Computed values

Q: What does PBEsol+U give for Cs3NbO2S2 in Imm2?
A: The calculated direct gap E$_g$,dir is 3.157 eV.

Task: estimate the GW (G0W0@HSE06) result for Be4Zn2Se5Te in P3m1 (+1% biaxial strain in the (0001) plane).
Answer: calculated direct gap E$_g$,dir 3.477 eV

Task: estimate the HSE12s result for C10H10Cl2CdN6O2 in P-1 (at 1 GPa).
Answer: calculated direct gap E$_g$,dir 3.883 eV

Task: estimate the MN15 result for MgGeTeO$_6$ in P312.
Answer: calculated direct gap E$_g$,dir 6.889 eV

Q: What does r²SCAN give for FrRb2TaTe4 in I-42m?
A: The calculated direct gap E$_g$,dir is 1.655 eV.

Q: What does PBE0@PBE give for K$_3$SeO$_4$F in I4/mcm (under +1.5% shear between [100] and [001])?
A: The calculated direct gap E$_g$,dir is 7.072 eV.

Task: estimate the HSE06+D3(BJ) result for C$_6$H$_4$ClNO$_2$ in P1 (P = 6 GPa).
Answer: calculated direct gap E$_g$,dir 4.142 eV

Task: estimate the r²SCAN result for Li$_2$MgSiS$_4$ in I$\bar{4}$ ((001)-plane biaxial strain: +1%).
Answer: calculated direct gap E$_g$,dir 4.054 eV

Task: estimate the HSE06 result for La$_2$Sn$_2$O$_5$Se$_2$ in I4/mmm.
Answer: calculated direct gap E$_g$,dir 0.770 eV and 50th-percentile optical transition energy 6.408 eV

Q: What does HSE06 give for CaHfN$_2$O$_8$ in P$\bar{3}$?
A: The calculated direct gap E$_g$,dir is 5.714 eV and the directional harmonic mean hole mass ⟨1/m$_h$*⟩⁻¹ is 1.654 mₑ.

Task: estimate the HSE06 result for orthorhombic KNbO$_3$ (remark: doubtful: a reported test of magnetic order or of stability may not show what is said of it).
Answer: calculated direct gap E$_g$,dir 4.550 eV

Task: estimate the GW (G0W0@HSE06) result for ordered SnSe$_{0.5}$Te$_{0.5}$ in Pmn2$_1$.
Answer: calculated direct gap E$_g$,dir 1.193 eV

Q: What does HSE06 give for Mg$_3$BN$_3$ in P4/mmm (+0.5% strain applied along the [001] axis)?
A: The calculated direct gap E$_g$,dir is 1.624 eV, the energy relative to the unstrained structure is 0.202 meV/atom and the uniaxial stress σ (positive in tension) is 1.364 GPa.

Q: What does vdW-DF2 give for Mg3ZnSTeSe2 in Amm2?
A: The calculated direct gap E$_g$,dir is 0.684 eV.

Task: estimate the evGW@r2SCAN result for Ag$_3$ClI$_2$ in Imm2.
Answer: calculated direct gap E$_g$,dir 2.987 eV

Task: estimate the r²SCAN result for Ba$_3$Mg$_2$Cu$_2$Bi$_4$ in P$\bar{3}$m1 ((0001)-plane biaxial strain: -2%) (remark: doubtful: the gap is so narrow that the bands may be crossed or inverted).
Answer: calculated direct gap E$_g$,dir 0.255 eV

Q: What does GGA-PBEsol give for In₂LaNaI₆ in R3 (-3% uniaxial deformation along [0001])?
A: The calculated direct gap E$_g$,dir is 2.411 eV.

Task: estimate the HSE06+D3(BJ) result for C6H14O5 in C2 (at 6 GPa).
Answer: calculated direct gap E$_g$,dir 7.952 eV and directional harmonic mean hole mass ⟨1/m$_h$*⟩⁻¹ 1.723 mₑ

Q: What does DD-r2SCANH+SOC give for CGa4Cl6O in R3m (at 1 GPa)?
A: The calculated direct gap E$_g$,dir is 4.756 eV.

Q: What does HSE06 give for Rb$_2$KNaCu$_2$Sb$_2$ in Pm (same cell size and shape as Rb$_2$KNaCu$_2$As$_2$)?
A: The calculated direct gap E$_g$,dir is 1.946 eV.

Q: What does revM06 give for Pb6Se5Te in C2/m (at 2 GPa)?
A: The calculated direct gap E$_g$,dir is 2.044 eV.

Q: What does HSE06 give for FeSi2 in Cmce (-3% biaxial strain in the (010) plane)?
A: The calculated direct gap E$_g$,dir is 1.843 eV, the directional harmonic mean hole mass ⟨1/m$_h$*⟩⁻¹ is 0.291 mₑ, the energy relative to the unstrained structure is 30.96 meV/atom and the average in-plane stress (σ$_{xx}$ + σ$_{yy}$)/2 (tensile > 0) is -14.53 GPa.
In the lab, unstrained FeSi2 (Cmce) shows a hole mass of 0.9 m_e (multi-band fit to Udono's measured conductivity). In the lab, unstrained FeSi2 (β, Cmce) shows a smallest direct gap of 0.87 eV (298 K, optical measurements).

Q: What does HSE06 give for Cd$_5$Mg$_2$Te$_7$ in R3m?
A: The calculated direct gap E$_g$,dir is 1.861 eV.

Q: What does WC give for GeC in P3m1 (P = 5 GPa)?
A: The calculated direct gap E$_g$,dir is 3.283 eV.

Task: estimate the r²SCAN result for LaAlO$_3$ in Imma.
Answer: calculated direct gap E$_g$,dir 4.304 eV
In experiments on LaAlO3 (R-3c), the band gap is 5.6 eV (single crystal, optical measurement).

Task: estimate the r²SCAN result for Ge$_3$SeTe$_2$ in P$\bar{3}$m1.
Answer: calculated direct gap E$_g$,dir 0.229 eV

Task: estimate the TASK result for orthorhombic BaSi$_2$ ((100)-plane biaxial strain: +3.6%).
Answer: calculated direct gap E$_g$,dir 1.535 eV
Experiment gives BaSi2 (Pnma) a smallest direct gap of 1.39 eV (film, 500 nm, 295 K, direct absorption edge from photocurrent spectrum).

Task: estimate the LDA result for CsBrF$_6$ in R$\bar{3}$m.
Answer: calculated direct gap E$_g$,dir 3.866 eV

Task: estimate the r²SCAN result for Pb4SnS3Se2 in I4/mmm (+1% uniaxial strain along [110]).
Answer: calculated direct gap E$_g$,dir 0.388 eV

Q: What does HSE06 give for chalcopyrite ZnSnAs2 in I-42d (+0.75% biaxial strain in the (001) plane)?
A: The calculated direct gap E$_g$,dir is 0.617 eV, the energy relative to the unstrained structure is 0.766 meV/atom and the average in-plane stress (σ$_{xx}$ + σ$_{yy}$)/2 (tensile > 0) is 0.681 GPa.
Measurements on unstrained ZnSnAs2 (I-42d) find a band gap of 0.7 eV.

Q: What does GW (G0W0@PBEsol) give for InGa3Al2N6 in C222 (-3% biaxial strain in the (001) plane)?
A: The calculated direct gap E$_g$,dir is 3.046 eV.

Q: What does HSE06 give for Na$_2$ZnSiS$_4$ in I$\bar{4}$ (P = 2 GPa)?
A: The calculated direct gap E$_g$,dir is 4.555 eV and the directional harmonic mean hole mass ⟨1/m$_h$*⟩⁻¹ is 0.713 mₑ.